First-principles data

When perovskite-type CMn₄ [No. 221] ((111) in-plane biaxial strain of -3%) is calculated with GGA-PBE (remark: doubtful), the a-axis lattice constant is 3.726 Å, the mass per unit volume is 7.454 g/cm³, the mean NN distance is 2.008 Å, the d_min(Mn–first shell) is 1.863 Å, the longest Mn bond length in the first coordination shell is 2.681 Å and the strain perpendicular to the (111) plane is 2.215 %. When unstrained CMn4 (Pm-3m) is measured, a = 3.873 Å (X-ray powder diffraction).
When Mo₃ReS₈ [No. 187] is calculated with r2SCAN+D3(BJ), the a-axis lattice constant is 3.179 Å, the length of lattice vector c is 24.44 Å, the mass per unit volume is 5.670 g/cm³, the mean NN distance is 2.398 Å, the d_min(Re–first shell) is 2.382 Å and the longest Re bond length in the first coordination shell is 2.382 Å.
When AlAs₃La₂ [No. 187] (1 GPa) is calculated with GGA-PBEsol, the a-axis lattice constant is 4.057 Å, the length of lattice vector c is 10.54 Å, the mass per unit volume is 5.855 g/cm³, the mean NN distance is 2.889 Å, the d_min(La–first shell) is 2.997 Å and the longest La bond length in the first coordination shell is 3.348 Å.
When GaN₄ScY₂ [No. 156] (3 GPa) is calculated with GGA-PBE, the a-axis lattice constant is 3.721 Å, the length of lattice vector c is 10.09 Å, the mass per unit volume is 4.780 g/cm³ and the mean NN distance is 2.094 Å.
When Bi₂MgTiZr₂ [No. 71] ((001) in-plane biaxial strain of -1%) is calculated with GGA-PBE, the a-axis lattice constant is 4.128 Å, the lattice constant b is 4.402 Å, the length of lattice vector c is 15.03 Å, the mass per unit volume is 8.181 g/cm³, the mean NN distance is 2.980 Å and the d_min(Ti–first shell) is 3.017 Å.
When BN₄Sc₃ [No. 6] (3 GPa) is calculated with GGA-PBEsol, the a-axis lattice constant is 4.530 Å, the lattice constant b is 3.564 Å, the length of lattice vector c is 11.54 Å, the mass per unit volume is 3.597 g/cm³, the mean NN distance is 1.832 Å and the d_min(B–first shell) is 1.426 Å.
When O₆SiSnZn₂ [No. 146] is calculated with GGA-PBEsol, the a-axis lattice constant is 5.078 Å, the length of lattice vector c is 13.69 Å, the mass per unit volume is 6.090 g/cm³, the mean NN distance is 1.876 Å, the d_min(Zn–first shell) is 1.979 Å and the longest Zn bond length in the first coordination shell is 2.248 Å.
We ran GGA-PBE on B₄Ru [No. 58] (4 GPa) and found that its a-axis lattice constant is 4.734 Å, its lattice constant b is 5.525 Å, its length of lattice vector c is 3.105 Å, its mass per unit volume is 5.901 g/cm³, its mean NN distance is 1.801 Å and its d_min(Ru–first shell) is 2.099 Å.
We ran GGA-PBE on Na3SbSe3 [P213] and found that its a-axis lattice constant is 9.082 Å, its mass per unit volume is 3.791 g/cm³ and its mean NN distance is 2.805 Å. In experiments on it, a = 9.023 Å (single crystal, 123 K, single-crystal X-ray diffraction).
We ran PBE+D3(BJ) on 1T-HfSe2 [P-3m1] (-1.5% uniaxial strain along [11-20]) and found that its a-axis lattice constant is 3.710 Å, its length of lattice vector c is 6.080 Å, its mass per unit volume is 7.779 g/cm³, its mean NN distance is 2.661 Å, its d_min(Hf–first shell) is 2.661 Å and its longest Hf bond length in the first coordination shell is 2.672 Å. In the lab, unstrained HfSe2 (P-3m1) shows a density of 7.46 g/cm³. In the lab, unstrained HfSe2 (hexagonal, P-3m1) shows a = 3.75 Å.
We ran PBE+D3(BJ) on MoS₂Se₂Ta [No. 187] ((0001) in-plane biaxial strain of -3%) and found that its a-axis lattice constant is 3.186 Å, its length of lattice vector c is 12.46 Å, its mass per unit volume is 7.561 g/cm³, its mean NN distance is 2.482 Å, its d_min(Mo–first shell) is 2.408 Å and its longest Mo bond length in the first coordination shell is 2.408 Å.
When IrPtSi2 [P21/m] (+0.5% biaxial strain in the (010) plane) is calculated with GGA-PBEsol, the a-axis lattice constant is 5.448 Å, the lattice constant b is 3.533 Å, the length of lattice vector c is 6.064 Å, the mass per unit volume is 12.62 g/cm³, the mean NN distance is 2.411 Å and the d_min(Pt–first shell) is 2.447 Å.
We ran GGA-PBE on LaSi2NbO8 [I-4m2] and found that its a-axis lattice constant is 6.946 Å, its length of lattice vector c is 6.031 Å, its mass per unit volume is 4.748 g/cm³, its mean NN distance is 1.756 Å, its d_min(La–first shell) is 2.345 Å and its longest La bond length in the first coordination shell is 2.469 Å.
We ran GGA-PBE on Br₂CsTl [No. 164] and found that its a-axis lattice constant is 4.892 Å, its length of lattice vector c is 8.551 Å, its mass per unit volume is 4.658 g/cm³ and its mean NN distance is 3.491 Å.
We ran rev-vdW-DF2 on stage-2 C₁₂Li and found that its a-axis lattice constant is 4.295 Å, its length of lattice vector c is 6.937 Å, its mass per unit volume is 2.264 g/cm³ and its mean NN distance is 1.502 Å. Experimentally, C12Li (P6/mmm) has a = 4.288, c = 7.066 Å.
When HfO₈Si₂Zr [No. 119] ((110) in-plane biaxial strain of +2%) is calculated with GGA-PBEsol, the a-axis lattice constant is 6.579 Å, the length of lattice vector c is 6.093 Å, the mass per unit volume is 5.720 g/cm³, the mean NN distance is 1.721 Å, the d_min(O–first shell) is 1.641 Å and the longest O bond length in the first coordination shell is 1.643 Å.
When AuMnZr [No. 12] ((010) in-plane biaxial strain of -3%) is calculated with GGA-PBEsol, the a-axis lattice constant is 10.59 Å, the lattice constant b is 3.196 Å, the length of lattice vector c is 6.428 Å, the mass per unit volume is 11.16 g/cm³, the mean NN distance is 2.706 Å and the d_min(Au–first shell) is 2.699 Å.
When h-BN [No. 194] ((0001) in-plane biaxial strain of -1%) is calculated with rev-vdW-DF2, the a-axis lattice constant is 2.485 Å, the length of lattice vector c is 6.537 Å, the mass per unit volume is 2.358 g/cm³, the mean NN distance is 1.435 Å, the d_min(B–first shell) is 1.435 Å and the longest B bond length in the first coordination shell is 1.435 Å. In the lab, unstrained BN (graphite-like, P63/mmc) shows a density of 2.25 g/cm³ (crystal specific gravity). In the lab, unstrained BN (hexagonal, P63/mmc) shows a = 2.5, c = 6.7 Å.
We ran GGA-PBE on HfO₆SnSrZr [No. 160] ((0001) in-plane biaxial strain of -0.5%) and found that its a-axis lattice constant is 5.861 Å, its length of lattice vector c is 14.70 Å, its mass per unit volume is 6.516 g/cm³, its mean NN distance is 2.126 Å, its d_min(Hf–first shell) is 2.002 Å and its longest Hf bond length in the first coordination shell is 2.194 Å.
When Cl₂CuFV [No. 12] (4.5 GPa) is calculated with r²SCAN, the a-axis lattice constant is 7.883 Å, the lattice constant b is 6.629 Å, the length of lattice vector c is 6.588 Å, the mass per unit volume is 4.119 g/cm³, the mean NN distance is 2.213 Å and the d_min(Cu–first shell) is 2.374 Å.
We ran GGA-PBE on rocksalt OZn [No. 225] ((111) in-plane biaxial strain of -1%) and found that its a-axis lattice constant is 4.321 Å, its mass per unit volume is 6.700 g/cm³, its mean NN distance is 2.161 Å, its d_min(O–first shell) is 2.161 Å, its longest O bond length in the first coordination shell is 2.161 Å and its strain perpendicular to the (111) plane is 0.813 %. Experiment gives OZn (rocksalt, Fm-3m) a = 4.275 Å (high-pressure phase, X-ray diffraction). Experiment gives unstrained OZn (rock salt, Fm-3m) a density of 6.91 g/cm³.
When AlB₇N₇P [No. 44] is calculated with PBE+D3(BJ), the a-axis lattice constant is 2.619 Å, the lattice constant b is 26.14 Å, the length of lattice vector c is 4.788 Å, the mass per unit volume is 2.348 g/cm³ and the mean NN distance is 1.513 Å.
When MoW [No. 10] ((001) in-plane biaxial strain of +2%) is calculated with GGA-PBEsol, the a-axis lattice constant is 2.778 Å, the lattice constant b is 4.534 Å, the length of lattice vector c is 7.575 Å, the mass per unit volume is 14.61 g/cm³, the mean NN distance is 2.684 Å and the d_min(Mo–first shell) is 2.681 Å.
When AgBa₃Hg₉Ni [No. 25] is calculated with GGA-PBE, the a-axis lattice constant is 7.442 Å, the lattice constant b is 17.36 Å and the length of lattice vector c is 6.191 Å.
When Cd₂F₆Hg [No. 71] is calculated with LDA, the a-axis lattice constant is 3.789 Å, the lattice constant b is 5.368 Å, the length of lattice vector c is 11.36 Å, the mass per unit volume is 7.752 g/cm³, the mean NN distance is 2.304 Å and the d_min(Cd–first shell) is 2.297 Å.
When a two-dimensional crystal of Ge₂S₅Sc₂ is calculated with GGA-PBE, the a-axis lattice constant is 3.787 Å, the mean NN distance is 2.609 Å and the vertical height h between the lowest and highest atoms is 12.18 Å.
When In3Cu5O4 [Cm] is calculated with r²SCAN, the a-axis lattice constant is 5.933 Å, the lattice constant b is 6.220 Å, the length of lattice vector c is 10.30 Å, the mass per unit volume is 6.348 g/cm³, the mean NN distance is 1.923 Å and the β angle of the conventional unit cell is 90.71 deg.
We ran r²SCAN on Al₂O₆SrTi [No. 121] and found that its a-axis lattice constant is 5.204 Å, its length of lattice vector c is 7.301 Å, its mass per unit volume is 4.794 g/cm³ and its mean NN distance is 1.956 Å.
We ran GGA-PBEsol on Al₂Au₃Ni₃ [No. 160] (20 GPa) and found that its a-axis lattice constant is 4.121 Å, its length of lattice vector c is 20.56 Å, its mass per unit volume is 13.52 g/cm³, its mean NN distance is 2.447 Å and its mean distance between the gold site and the 14 closest atoms is 2.725 Å.
When CoNiF4 [P21/c] (-1.5% uniaxial strain along [010]) is calculated with GGA-PBEsol, the a-axis lattice constant is 5.610 Å, the lattice constant b is 4.572 Å, the length of lattice vector c is 5.619 Å, the mass per unit volume is 4.849 g/cm³, the mean NN distance is 1.983 Å and the d_min(Ni–first shell) is 1.989 Å.
We ran GGA-PBEsol on N₃Nb₂V [No. 71] and found that its a-axis lattice constant is 3.031 Å, its lattice constant b is 4.307 Å, its length of lattice vector c is 9.096 Å, its mass per unit volume is 7.796 g/cm³ and its mean NN distance is 2.116 Å.
We ran GGA-PBEsol on AlLa₂O₆Sc [No. 148] ((0001) in-plane biaxial strain of -1%) and found that its a-axis lattice constant is 5.501 Å, its length of lattice vector c is 13.45 Å, its mass per unit volume is 6.299 g/cm³, its mean NN distance is 2.013 Å, its d_min(La–first shell) is 2.386 Å and its longest La bond length in the first coordination shell is 2.386 Å.